## monoclinic Al4N6ScY (space group Cm), (001) plane strained biaxially by +1.5%
SCAN results
me*: 0.43 m_0

## W3MoS8 (space group P-6m2), +0.75% biaxial strain in the (0001) plane
PBE+D3(BJ) results
remark: doubtful
me*: 0.67 m_0

## monoclinic B2N6Sc3Y (space group Cm), (100) plane strained biaxially by -3%
r2SCAN+rVV10 results
me*: 1.07 m_0

## tetragonal CuO6Pb2Te (space group I4/m), (001) plane strained biaxially by +1%
PBEsol results
remark: doubtful: the gap is so narrow that the bands may be inverted
me*: 1.70 m_0

## monoclinic H4KN2Rb (space group Pm)
PBEsol results
me*: 0.40 m_0

## beta-N4Si3, +2.25% biaxial strain parallel to (11-20), zero out-of-plane strain
GFN1-xTB (tight binding) results
me*: 1.34 m_0
observed: N4Si3 (amorphous): electron mass = 0.5 m_e (film, approximate value)

## trigonal ordered ZnCl1.5Br0.5 (space group P3m1)
PBE+D3(BJ) results
me*: 0.34 m_0

## 14H-CSi (space group P3m1), (0001) plane strained biaxially by -3.6%
WC results
me*: 0.51 m_0
observed: unstrained CSi (α, P63mc): electron mass = 0.6 m_e (averaged effective mass)

## hexagonal AuBiS2 (space group P-6m2)
PBE results
me*: 0.42 m_0

## BiCl3, sheet
LDA results
me*: 0.61 m_0

## monoclinic GeHfO4 (space group P2_1/m)
PBE results
me*: 0.47 m_0

## orthorhombic HfMg4Se8Ti (space group P222_1)
PBEsol+U results
me*: 0.86 m_0

## monoclinic ordered Sn0.75Ge0.25O (space group C2/m), under uniaxial strain of +3% in the [001] direction
rev-vdW-DF2 results
me*: 0.33 m_0

## CuPt-ordered InGaP2 (space group R3m), +1.5% biaxial strain in the (0001) plane
GLLB-SC results
me*: 0.12 m_0
observed: InGaP2 (partially ordered, R3m): electron mass = 0.08 m_e (film, from linear shift of interface free-electron to acceptor line in GaAs/InGaP2 heterostructure, magneto-photoluminescence)

## K2MgC2O6 (space group R-3m)
PBEsol results
me*: 1.09 m_0

## Ga2AlBN4 (space group Cm), at 3 GPa
r²SCAN results
me*: 0.29 m_0

## cotunnite HfO2 (space group Pnma), at 1.5 GPa
PBEsol results
me*: 0.85 m_0

## tetragonal HfO6PbSr2 (space group P4/mmm)
PBEsol results
me*: 0.22 m_0

## Li4SiGeO6 (space group Cm), +2.4% uniaxial strain along [001]
PBEsol results
me*: 0.57 m_0

## monoclinic ordered In0.5Al0.5N (space group Cm)
RPBE results
me*: 0.15 m_0

## monoclinic AlIn2N6Sc3 (space group C2/m), +3% biaxial strain parallel to (001), zero out-of-plane strain
PBE results
remark: doubtful
me*: 0.61 m_0

## orthorhombic O3SrTi (space group Imma), -2.4% biaxial strain parallel to (001), zero out-of-plane strain
r2SCAN+rVV10 results
me*: 0.65 m_0
observed: O3SrTi (Pm-3m): electron mass = 1.5 mₑ (a cyclotron mass, at a low temperature, by quantum oscillations, on electron-doped single crystals)

## rhombohedral BiC2Nb (space group R3m)
PBE+D3(BJ) results
me*: 0.46 m_0

## hexagonal ordered W0.5Mo0.5Te2 (space group P-6m2)
r2SCAN+rVV10 results
me*: 0.48 m_0

## monoclinic GeIn2O7Si (space group Cm), [001], [010] shear strain component = +2.25%
PBEsol results
me*: 0.30 m_0

## orthorhombic O6Pb2TiZr (space group Amm2)
r²SCAN results
remark: doubtful: the result may have an error that comes from the set-up or the analysis
me*: 0.54 m_0

## monoclinic Al2NbO8Sb (space group Cm)
r2SCAN+D3(BJ) results
me*: 0.63 m_0

## trigonal Cr2K3O8Rb (space group P-3m1)
PBE+U results
remark: doubtful
me*: 4.16 m_0

## monoclinic ordered Mg0.75Zn0.25S (space group C2/m), (010) plane strained biaxially by -1.2%
r²SCAN results
me*: 0.35 m_0

## triclinic CdF12Pt2Zn (space group P-1)
PBE results
remark: doubtful
me*: 2.13 m_0

## baddeleyite (O2Zr)
GLLB-SC results
me*: 1.59 m_0

## monoclinic Al3La3N2O6 (space group Cm), under uniaxial strain of -1.2% in the [001] direction
PBEsol results
me*: 0.46 m_0